monoclinic TiNb₂Al₉ [C2/m], neutral Al-site vacancy (VAl) (site 2 of 5), 36-atom cell by DFT (PBEsol) -> mean outward NN displacement Δr around the defect -0.056 Å, max. displacement of host atoms 0.172 Å
tellurium (Te), (001) surface slab, about 10 Å thick, with Se for the outermost Te by r2SCAN meta-GGA (remark: doubtful) -> electronic density of states near the Fermi level (within about 0.2 eV) 0.717 states/eV per atom
Sn3SeTe2 [P-3m1], neutral Te vacancy, 24-atom cell, from the pure elements by DFT (PBE) (remark: doubtful: it includes the strain energy of another functional's geometry) -> formation enthalpy 1.67 eV
hexagonal Si₃As₃N(0001) [P6₃/m], 3.8 Å film by DFT (PBEsol) -> E_vac − E_VBM 5.79 eV
ordered SnS₀.₂₅Se₁.₇₅, neutral Sn-site vacancy (VSn) (site 4 of 4) in a sheet, 36-atom cell by DFT (PBE) -> out-of-plane distance between the outermost atoms 3.668 Å, mean outward NN displacement Δr around the defect 0.221 Å, max. displacement of host atoms 1.166 Å
orthorhombic IrNiGeSi [Pmc2₁] by r2SCAN meta-GGA -> electronic density of states near the Fermi level (within about 0.2 eV) 0.297 states/eV per atom
orthorhombic ordered Sc₀.₇₅Al₀.₂₅N [Pmmm] by MACE-MPA-0 (machine-learned potential) -> volume 10.8 A^3/atom
Zn5S3Se2 [R3m], (11-20) surface, 7.7 Å film by PET-OMat-S (machine-learned potential) -> surface energy per unit area 0.32 J/m2
trigonal Mg₃Si₂GeN₆ [P31m] by DFT (PBE) -> volume 11.7 A^3/atom
monoclinic TiIrSi₂(010) [P2₁/m], 8.0 Å film by DFT (PBEsol) -> nearest-neighbor distance averaged over all atoms 2.410 Å, separation of the film's two opposite outermost atomic planes 6.385 Å, minimum nearest-neighbour distance 2.315 Å
trigonal InGaBP₃(112̄0) [P3m1], 7.5 Å film by r2SCAN meta-GGA (remark: doubtful: it includes the strain energy of another functional's geometry) -> surface energy per unit area 0.40 J/m2
tetragonal ordered W₀.₅Mo₀.₅O₃ [P4mm], Nb atom occupying a W lattice site (NbW), 1 in 4 by DFT (PBE) (remark: doubtful) -> net spin magnetic moment per cell 0.036 μ_B, largest single-site spin moment (m_max) 0.003 μ_B
orthorhombic MgAl₂HfO₆ [Imm2], Bi atom occupying a Mg lattice site (BiMg), 1 in 4 by WC (remark: doubtful: it includes the strain energy of another functional's geometry) -> substitution energy E_sub 5.79 eV
tetragonal Hf₂ZrCN₂ [I4/mmm], neutral Zr-site vacancy (VZr), 30-atom cell by r2SCAN meta-GGA -> electronic density of states near the Fermi level (within about 0.4 eV) 0.220 states/eV per atom
tetragonal Ga₃AsSb₂ [I4̄m2] by DFT (PBEsol) -> calculated E_gap (HOMO-LUMO) 0.000 eV
rhombohedral CoNi [R3̄m] by DFT (PBEsol) -> electronic density of states near the Fermi level (within about 0.2 eV) 1.077 states/eV per atom, Fermi velocity averaged over the Fermi surface 3.468 10⁵ m/s, spin polarisation in the vicinity of the Fermi level -70.82 %, largest single-site spin moment (m_max) 1.683 μ_B; vs observed: CoNi (alloy, Fm-3m): ordered moment 1.8 μB (for Co, neutron diffuse scattering)
cubic Nb₆AlIr [Pm3̄] by r2SCAN meta-GGA -> electronic density of states near the Fermi level (within about 0.4 eV) 0.833 states/eV per atom, polycrystalline shear modulus in the Voigt-Reuss-Hill approximation 95.41 GPa, aggregate Young's modulus Y (VRH) 246.9 GPa, maximum phonon frequency at Γ (simulation cell) 306.0 1/cm, ΔE_mix vs. Pm3̄n Nb₃Ir and Pm3̄n Nb₃Al -27.70 meV/atom, ν (Hill average) 0.294
orthorhombic chromium tetraboride (CrB₄) [Immm], vanadium atom occupying a Cr lattice site, 25% V by DFT (PBEsol) -> unit cell dimension a 2.837 Å, b 4.742 Å, c-axis length 5.492 Å, average distance from the dopant site to its 12 nearest neighbors 2.172 Å, change in average atomic volume 1.466 %
orthorhombic ordered YSc₁.₅Al₁.₅N₄ [Pmm2] by PET-OMat-S (machine-learned potential) -> maximum phonon frequency at Γ (simulation cell) 711.9 1/cm
trigonal ordered In₀.₅Al₀.₅YN₂(112̄0) [P3m1], 7.2 Å film by RPBE -> E_vac − E_VBM 3.38 eV
trigonal SrCd₂As₂ [P3̄m1], Sc atom occupying a Sr lattice site (ScSr), under +1.2% of biaxial strain in the (0001) plane (on the ordered crystal's own axes), 1 in 6 by MACE-MPA-0 (machine-learned potential) -> substitution energy E_sub 1.34 eV
3C-silicon carbide(110) [F4̄3m], 6.2 Å film, hydrogen-capped by DFT (PBE) -> E_surf with the bulk solid and H₂ molecules as reference states -0.114 J/m2
tetragonal ordered LiCl₀.₅Br₀.₅ [P4/mmm], Pb atom occupying a Li lattice site (PbLi) (next to 2 Br and 4 Cl), 1 in 16 by DFT (PBEsol) (remark: doubtful: it includes the strain energy of another functional's geometry) -> substitution energy E_sub 4.36 eV
triclinic ordered HfPtS₃.₅Se₀.₅ [P1], neutral Hf self-interstitial (Hfᵢ), 24-atom cell, from the pure elements by optB88-vdW (remark: doubtful: it includes the strain energy of another functional's geometry) -> formation enthalpy -2.06 eV